DFT results

As₃In₇P₂Sb₂ (space group R3m, rhombohedral) by DFT (r2SCAN) (remark: without LO-TO splitting) -> maximum zone-center phonon frequency (no LO-TO splitting) 315 1/cm
B1 silver chloride, +0.8% uniaxial strain along [111] by DFT (PBEsol) (remark: without LO-TO splitting) -> maximum zone-center phonon frequency (no LO-TO splitting) 118 1/cm; vs measured: unstrained AgCl (Fm-3m): highest zone-centre phonon = 105 cm⁻¹ (290 K, far-infrared reflection)
CoNiPd (space group Imm2, orthorhombic) by MACE-MPA-0 (machine-learned potential) (remark: without LO-TO splitting) -> maximum zone-center phonon frequency (no LO-TO splitting) 210 1/cm
CuAu2AgIn (space group P3m1) by PET-OMat-S (machine-learned potential) (remark: without LO-TO splitting) -> maximum zone-center phonon frequency (no LO-TO splitting) 173 1/cm
AsRuTe (space group P2₁/c, monoclinic), +3.6% shear strain between [100] and [010] by MACE-MPA-0 (machine-learned potential) (remark: without LO-TO splitting) -> maximum zone-center phonon frequency (no LO-TO splitting) 278 1/cm
Cd5Hg2S6Se (space group Imm2), +1% uniaxial strain along [100] by DFT (PBEsol) (remark: without LO-TO splitting) -> maximum zone-center phonon frequency (no LO-TO splitting) 280 1/cm
S₅SeSn₆ (space group C2/m, monoclinic), on the lattice of Pb6S5Se by SevenNet-l3i5 (machine-learned potential) (remark: doubtful: the cells may differ in a second way, such as a distortion that only some of them made, so their differences needn't come from the stated change; without LO-TO splitting) -> maximum zone-center phonon frequency (no LO-TO splitting) 203 1/cm
LiNbO3-type zinc metagermanate, -2% uniaxial strain along [11-20] by DFT (PBEsol) (remark: without LO-TO splitting) -> maximum zone-center phonon frequency (no LO-TO splitting) 725 1/cm
Ca₃CdO₄ (space group Pmmm, orthorhombic) by MACE-MPA-0 (machine-learned potential) (remark: without LO-TO splitting) -> maximum zone-center phonon frequency (no LO-TO splitting) 442 1/cm
CoIrMoW (space group Pmmm, orthorhombic) by DFT (PBEsol) (remark: without LO-TO splitting) -> maximum zone-center phonon frequency (no LO-TO splitting) 230 1/cm
CaPdSn (space group P4/nmm, tetragonal), on the lattice of CaNiSn by DFT (r2SCAN) (remark: without LO-TO splitting) -> maximum zone-center phonon frequency (no LO-TO splitting) 215 1/cm
Pt₃Se₄Te₂ (space group P3m1, trigonal), +1.6% uniaxial strain along [11-20], other dimensions held by r2SCAN+D3(BJ) (remark: without LO-TO splitting) -> maximum zone-center phonon frequency (no LO-TO splitting) 216 1/cm
CsKSSb₂Se₃ (space group P1, triclinic), -2.25% biaxial strain in the (001) plane, other dimensions held by DFT (PBEsol) (remark: without LO-TO splitting) -> maximum zone-center phonon frequency (no LO-TO splitting) 317 1/cm
AlNaS₂ (space group I4̄2d, tetragonal) by DFT (LDA) (remark: without LO-TO splitting) -> maximum zone-center phonon frequency (no LO-TO splitting) 469 1/cm
zincblende indium nitride, +2.4% biaxial strain in the (001) plane by DFT (r2SCAN) (remark: without LO-TO splitting) -> maximum zone-center phonon frequency (no LO-TO splitting) 454 1/cm; vs measured: InN (F-43m): highest zone-centre phonon = 457 cm⁻¹ (film, Raman scattering)
Rb2CrCl4 (space group I4/mmm) by hybrid DFT (HSE06) (remark: without LO-TO splitting) -> maximum zone-center phonon frequency (no LO-TO splitting) 282 1/cm
B₆N₅P (space group Pmm2, orthorhombic) by SevenNet-0 (machine-learned potential) (remark: without LO-TO splitting) -> maximum zone-center phonon frequency (no LO-TO splitting) 1072 1/cm
AgYTe2 (space group R3m) by rVV10 (remark: without LO-TO splitting) -> maximum zone-center phonon frequency (no LO-TO splitting) 205 1/cm
CoMo₃ (space group Pm3̄n, cubic) by hybrid DFT (HSE06) (remark: doubtful; without LO-TO splitting) -> maximum zone-center phonon frequency (no LO-TO splitting) 257 1/cm
HfTaAl (space group Ima2) by MACE-MPA-0 (machine-learned potential) (remark: doubtful: it relaxed to a cell whose proportions differ from the given one's by over 8%; without LO-TO splitting) -> maximum zone-center phonon frequency (no LO-TO splitting) 311 1/cm
CuGeZr (space group P6̄2m, hexagonal) by DFT (PBEsol) (remark: without LO-TO splitting) -> maximum zone-center phonon frequency (no LO-TO splitting) 275 1/cm
lead metatantalate (space group P4/mmm, tetragonal) by DFT (PBEsol) (remark: without LO-TO splitting) -> maximum zone-center phonon frequency (no LO-TO splitting) 875 1/cm
HfZr2Rh (space group P4/mmm) by SevenNet-0 (machine-learned potential) (remark: without LO-TO splitting) -> maximum zone-center phonon frequency (no LO-TO splitting) 158 1/cm
Mo₂SSeTe₂ (space group Pm, monoclinic) by rVV10 (remark: without LO-TO splitting) -> maximum zone-center phonon frequency (no LO-TO splitting) 390 1/cm